First-principles data

When monoclinic C₈H₁₈N₂Te₄ (C2/m) is calculated with HSE06+D3(BJ) (remark: without LO-TO splitting), the highest Γ-point phonon frequency is 3132 cm^-1.
When GeSiO4 (F-43m) is calculated with HSE06 hybrid DFT (remark: without LO-TO splitting), the highest Γ-point phonon frequency is 1178 cm^-1.
When monoclinic C₇H₃F₂N (P2₁/m) (under an applied pressure of 1 GPa) is calculated with HSE06+D3(BJ) (remark: without LO-TO splitting), the highest Γ-point phonon frequency is 3272 cm^-1.
We ran PET-OMat-S (machine-learned potential) on RhMn3Ag2 (Amm2) (remark: not the ground state; without LO-TO splitting) and found that its highest Γ-point phonon frequency is 210 cm^-1.
We ran PET-OMat-S (machine-learned potential) on monoclinic Os₂Ir (C2/m) (remark: without LO-TO splitting) and found that its highest Γ-point phonon frequency is 179 cm^-1.
When tetragonal LiSc₂Ni (P4/mmm) is calculated with MACE-MPA-0 (machine-learned potential) (remark: without LO-TO splitting), the highest Γ-point phonon frequency is 238 cm^-1.
When hexagonal PbSi₄O₉ (P6̄c2) is calculated with DFT (PBEsol) (remark: without LO-TO splitting), the highest Γ-point phonon frequency is 1136 cm^-1.
When rhombohedral Mo₇Co (R3̄m) is calculated with DFT (PBEsol) (remark: not the ground state; without LO-TO splitting), the highest Γ-point phonon frequency is 238 cm^-1.
We ran PET-OMat-S (machine-learned potential) on tetragonal BaAgAl₃ (I4mm) (remark: without LO-TO splitting) and found that its highest Γ-point phonon frequency is 261 cm^-1.
When BaHfSe3 (Amm2) is calculated with PET-MAD-S 1.6 (machine-learned potential) (remark: without LO-TO splitting), the highest Γ-point phonon frequency is 206 cm^-1.
When tetragonal ordered Cu₃Sn₀.₅Ge₀.₅ (P4/mmm) is calculated with HISS (remark: without LO-TO splitting), the highest Γ-point phonon frequency is 206 cm^-1.
When B1 indium(III) nitride ((001) biaxial strain, ε = -2.4%) is calculated with DFT (PBEsol) (remark: without LO-TO splitting), the highest Γ-point phonon frequency is 361 cm^-1. Measurements on InN (F-43m) find a highest zone-centre phonon of 457 cm⁻¹ (film, Raman scattering).